Simulation summary

MnPd3Au4 (space group Immm)
functional: MACE-MPA-0 (machine-learned potential)
bulk modulus: 139 GPa

C8H6N2S6 (space group P21/c)
functional: rVV10
volume: 13.3 Å³ per atom
experiment: volume 13.60 Å³/atom (150 K, diffraction)

AlO3Ti (space group Pnma, no. 62)
functional: MACE-MPA-0 (machine-learned potential)
bulk modulus: 215 GPa

Ca2Sb2SeSr2 (space group I4/mmm, no. 139)
functional: WC
formation energy: -1.34 eV per atom